When the (100) face of AuRbS (Cmcm, no. 63) (slab thickness = 13.2 Å) is calculated with PW91 (remark: doubtful: it includes the strain energy of another functional's geometry), the surface energy is 0.15 J/m2.

We ran HSE06@PBE on a Zr-for-Sn substitution (Zr_Sn) in ordered Sn₀.₅Si₀.₅O₂ (Cmmm, no. 65) (+2% biaxial strain in the (001) plane ({001} in the parent tetragonal cell), 1/4 doping) and found that its calculated widest gap near the Fermi level is 4.076 eV and its calculated gap between filled and empty levels is 4.076 eV.

We ran PBE+U+D3(BJ) on the (100) face of AlCu₃In₂O₆ (C2/m, no. 12) (slab thickness = 21.1 Å) and found that its electron affinity is 5.56 eV.

We ran PBEsol on the (100) face of β-gallium(III) oxide (C2/m, no. 12) (slab thickness = 6.0 Å) and found that its electron affinity is 4.82 eV. When it is measured, the electron affinity is 4 eV (single crystal, (100) face, photoemission spectroscopy).

We ran PBE on Co₄Fe (C2/m, no. 12) and found that its density of states within about 0.2 eV of the Fermi level is 0.946 states/eV per atom, its spin polarisation near the Fermi level is -68.33 % and its largest spin moment on one atom is 2.588 μB.

We ran r2SCAN on the (010) face of α-zirconium monosilicide (Pnma, no. 62) (slab thickness = 5.7 Å) (remark: doubtful: it includes the strain energy of another functional's geometry) and found that its surface energy is 1.84 J/m2.

When the (100) face of GaIn₂Sb₃ (I-4m2, no. 119) (slab thickness = 9.0 Å) is calculated with PBEsol+D3(BJ), the electron affinity is 4.05 eV.

When Ga₃InSe₈Tl₄ (P-42m, no. 111) is calculated with r2SCAN, the calculated band gap is 0.90 eV.

When Bi substituting for Sn (next to 3 Se and 3 Te) in Sn2S2SeTe (P3m1) (under -0.75% of biaxial strain in the (0001) plane (on the ordered crystal's own axes), 25% Bi) is calculated with PBE+D3(BJ), the lattice constant a is 3.764 Å, the lattice constant c is 12.46 Å, the mean distance from the doped site to its 6 nearest neighbours is 2.991 Å and the change in volume per atom is 2.081 %.

We ran PBE on the (100) face of Al₂CoNi (I4/mmm, no. 139) (slab thickness = 10.1 Å) and found that its surface energy is 1.73 J/m2.

When an Ag-for-Cu substitution (Ag_Cu) (site 2 of 2) in Al₈CdCu₃ (Cmmm, no. 65) (1-in-6 replacement) is calculated with PBEsol, the density of states within about 0.4 eV of the Fermi level is 0.272 states/eV per atom.

When the (11-20) face of AlAsGa₂Sb₂ (P3m1, no. 156) (slab thickness = 4.2 Å) is calculated with PBEsol, the electron affinity is 3.76 eV.